* Ba2SnO2S2 (P21/m): MACE-MPA-0 (machine-learned potential) shear modulus (Hill average) 13.98 GPa, Young's modulus (Hill average) 37.03 GPa, Poisson's ratio (Hill average) 0.325, longitudinal speed of sound in a polycrystal 3.377 km/s, transverse speed of sound in a polycrystal 1.721 km/s, elastic Debye temperature 197.4 K
* orthorhombic KNa4Cl5 (No. 71): r²SCAN shear modulus (Hill average) 14.67 GPa, Young's modulus (Hill average) 36.77 GPa, Poisson's ratio (Hill average) 0.253, longitudinal speed of sound in a polycrystal 4.561 km/s, transverse speed of sound in a polycrystal 2.622 km/s
* rhombohedral CaYPTe (No. 160), using the CaLaPTe cell parameters: PBEsol shear modulus (Hill average) 31.41 GPa, Young's modulus (Hill average) 74.71 GPa, elastic constant C11 83.94 GPa, elastic constant C12 17.71 GPa, elastic constant C13 20.66 GPa
* tetragonal K2ZnSnSe4 (No. 121), using the Tl2ZnSnSe4 cell parameters: PBEsol shear modulus (Hill average) 15.41 GPa, Young's modulus (Hill average) 38.71 GPa, elastic constant C11 44.99 GPa, elastic constant C12 15.15 GPa, elastic constant C13 11.55 GPa
* tetragonal ZrNb2Mn (No. 123): SevenNet-l3i5 (machine-learned potential) shear modulus (Hill average) 28.11 GPa, Young's modulus (Hill average) 79.03 GPa, elastic constant C11 187.6 GPa, elastic constant C12 110.2 GPa, elastic constant C13 121.9 GPa, elastic constant C33 172.0 GPa
* BiZnSbO (P4/nmm): MACE-MPA-0 (machine-learned potential) shear modulus (Hill average) 20.12 GPa, Young's modulus (Hill average) 55.41 GPa, elastic constant C11 114.1 GPa, elastic constant C12 58.71 GPa, elastic constant C13 62.33 GPa, elastic constant C33 86.02 GPa
* tetragonal TiGeO4 (No. 119): r²SCAN shear modulus (Hill average) 76.45 GPa, Young's modulus (Hill average) 203.9 GPa, elastic constant C11 367.5 GPa, elastic constant C12 121.6 GPa, elastic constant C13 152.5 GPa
* triclinic C6H10BrNPbS2 (No. 2): rVV10 shear modulus (Hill average) 6.61 GPa, Young's modulus (Hill average) 17.17 GPa, Poisson's ratio (Hill average) 0.298
* antifluorite lithium selenide (No. 225): optB88-vdW shear modulus (Hill average) 27.01 GPa, Young's modulus (Hill average) 64.29 GPa, elastic constant C11 67.46 GPa, elastic constant C12 18.11 GPa, elastic constant C44 28.70 GPa
* Zn4SeSTe2 (Aem2): Stillinger-Weber (force field) shear modulus (Hill average) 33.47 GPa, Young's modulus (Hill average) 88.38 GPa, Poisson's ratio (Hill average) 0.321, longitudinal speed of sound in a polycrystal 4.915 km/s, transverse speed of sound in a polycrystal 2.526 km/s, elastic Debye temperature 288.6 K
* orthorhombic Ti5Ga3 (No. 65): PET-MAD-S 1.6 (machine-learned potential) shear modulus (Hill average) 31.38 GPa, Young's modulus (Hill average) 85.64 GPa, Poisson's ratio (Hill average) 0.365, longitudinal speed of sound in a polycrystal 5.030 km/s, transverse speed of sound in a polycrystal 2.321 km/s, elastic Debye temperature 309.1 K
* orthorhombic VMo5 (No. 65): PET-OMat-S (machine-learned potential) shear modulus (Hill average) 102.8 GPa, Young's modulus (Hill average) 270.0 GPa, Poisson's ratio (Hill average) 0.313, longitudinal speed of sound in a polycrystal 6.287 km/s, transverse speed of sound in a polycrystal 3.280 km/s, elastic Debye temperature 439.5 K
* monoclinic InAl7P2As6 (No. 6): PET-OMAD-S (machine-learned potential) shear modulus (Hill average) 35.22 GPa, Young's modulus (Hill average) 90.29 GPa, Poisson's ratio (Hill average) 0.282, Vickers hardness (empirical estimate) 5.319 GPa, longitudinal speed of sound in a polycrystal 5.594 km/s, transverse speed of sound in a polycrystal 3.084 km/s
* InPS2 (R-3m): MACE-MPA-0 (machine-learned potential) shear modulus (Hill average) 21.65 GPa, Young's modulus (Hill average) 58.04 GPa, elastic constant C11 71.55 GPa, elastic constant C12 39.98 GPa, elastic constant C13 33.76 GPa, elastic constant C33 248.2 GPa
* hexagonal Zr3InN2 (No. 194): PET-OMAD-S (machine-learned potential) shear modulus (Hill average) 89.73 GPa, Young's modulus (Hill average) 225.0 GPa, elastic constant C11 273.1 GPa, elastic constant C12 85.03 GPa, elastic constant C13 100.6 GPa, elastic constant C33 250.8 GPa
* tetragonal MgY2Ni4Ge3 (No. 115): PET-OMat-S (machine-learned potential) shear modulus (Hill average) 34.44 GPa, Young's modulus (Hill average) 93.48 GPa, elastic constant C11 149.6 GPa, elastic constant C12 74.47 GPa, elastic constant C13 99.42 GPa, elastic constant C33 138.4 GPa
* Sc2O3 (P63/mmc): r²SCAN shear modulus (Hill average) 73.04 GPa, Young's modulus (Hill average) 192.4 GPa, elastic constant C11 291.0 GPa, elastic constant C12 177.1 GPa, elastic constant C13 102.9 GPa [measured: Sc2O3 (Ia-3): shear modulus = 90.52 GPa (sonic resonance), Young's modulus = 221 GPa]
* BaScAgTe3 (Cmcm): PET-OMAD-S (machine-learned potential) shear modulus (Hill average) 19.61 GPa, Young's modulus (Hill average) 50.38 GPa, Poisson's ratio (Hill average) 0.284, longitudinal speed of sound in a polycrystal 3.210 km/s, transverse speed of sound in a polycrystal 1.762 km/s, elastic Debye temperature 189.3 K
* Cr2TiZr2N5 (R3m): MACE-MPA-0 (machine-learned potential) shear modulus (Hill average) 109.8 GPa, Young's modulus (Hill average) 284.2 GPa, elastic constant C11 371.2 GPa, elastic constant C12 155.8 GPa, elastic constant C13 166.0 GPa, elastic constant C33 360.2 GPa
* trigonal NaMgBiI6 (No. 149): PBEsol shear modulus (Hill average) 6.22 GPa, Young's modulus (Hill average) 16.40 GPa, elastic constant C11 28.65 GPa, elastic constant C12 13.96 GPa, elastic constant C13 9.14 GPa
* SrCd2As2 (P-3m1): MACE-MPA-0 (machine-learned potential) shear modulus (Hill average) 25.43 GPa, Young's modulus (Hill average) 64.92 GPa, elastic constant C11 93.40 GPa, elastic constant C12 36.39 GPa, elastic constant C13 27.97 GPa, elastic constant C33 70.16 GPa
* rhombohedral Ta7Ni6 (No. 166): EAM (force field) shear modulus (Hill average) 40.76 GPa, Young's modulus (Hill average) 112.1 GPa, elastic constant C11 233.2 GPa, elastic constant C12 123.3 GPa, elastic constant C13 96.77 GPa, elastic constant C33 245.3 GPa
* rhombohedral W2Ta3C5 (No. 166): PET-OMAD-S (machine-learned potential) shear modulus (Hill average) 145.5 GPa, Young's modulus (Hill average) 380.4 GPa, elastic constant C11 514.0 GPa, elastic constant C12 211.7 GPa, elastic constant C13 259.0 GPa, elastic constant C33 463.1 GPa
* tetragonal Ta2W3 (No. 139): PET-OMat-S (machine-learned potential) shear modulus (Hill average) 86.73 GPa, Young's modulus (Hill average) 233.0 GPa, elastic constant C11 380.4 GPa, elastic constant C12 185.7 GPa, elastic constant C13 183.2 GPa, elastic constant C33 369.6 GPa [measured: Ta0.4W0.6 (alloy, Im-3m): Young's modulus = 290 GPa (polycrystal, powder metallurgy, read from smoothed curve)]
* tetragonal Cu5Ir (No. 123): MACE-MPA-0 (machine-learned potential) shear modulus (Hill average) 50.01 GPa, Young's modulus (Hill average) 135.2 GPa, elastic constant C11 236.6 GPa, elastic constant C12 102.0 GPa, elastic constant C13 136.4 GPa, elastic constant C33 160.0 GPa
* tetragonal YCo2P2 (No. 129): PET-OMat-S (machine-learned potential) shear modulus (Hill average) 72.54 GPa, Young's modulus (Hill average) 188.7 GPa, elastic constant C11 232.4 GPa, elastic constant C12 114.1 GPa, elastic constant C13 116.7 GPa, elastic constant C33 259.2 GPa
* tetragonal NbPd (No. 123): MACE-MPA-0 (machine-learned potential) shear modulus (Hill average) 67.04 GPa, Young's modulus (Hill average) 179.9 GPa, elastic constant C11 297.3 GPa, elastic constant C12 132.3 GPa, elastic constant C13 136.9 GPa, elastic constant C33 301.6 GPa
* hexagonal TaAu3 (No. 187): PET-OMat-S (machine-learned potential) shear modulus (Hill average) 29.85 GPa, Young's modulus (Hill average) 83.90 GPa, elastic constant C11 174.1 GPa, elastic constant C12 136.8 GPa, elastic constant C13 119.6 GPa, elastic constant C33 237.9 GPa
* rhombohedral H4MnP3NS6 (No. 146): PET-OMat-S (machine-learned potential) shear modulus (Hill average) 10.74 GPa, Young's modulus (Hill average) 27.05 GPa, elastic constant C11 54.11 GPa, elastic constant C12 9.87 GPa, elastic constant C13 9.05 GPa, elastic constant C33 20.98 GPa
* trigonal NbWCo6 (No. 164): PET-OMat-S (machine-learned potential) shear modulus (Hill average) 124.0 GPa, Young's modulus (Hill average) 316.7 GPa, elastic constant C11 419.8 GPa, elastic constant C12 168.1 GPa, elastic constant C13 128.1 GPa, elastic constant C33 440.4 GPa
* Ta2Mo5 (R-3m): EAM (force field) shear modulus (Hill average) 104.5 GPa, Young's modulus (Hill average) 274.1 GPa, elastic constant C11 385.2 GPa, elastic constant C12 175.5 GPa, elastic constant C13 170.4 GPa, elastic constant C33 376.8 GPa
* tetragonal CdTa2O6 (cadmium metatantalate) (No. 136): r²SCAN shear modulus (Hill average) 78.59 GPa, Young's modulus (Hill average) 209.1 GPa, elastic constant C11 259.2 GPa, elastic constant C12 178.8 GPa, elastic constant C13 151.9 GPa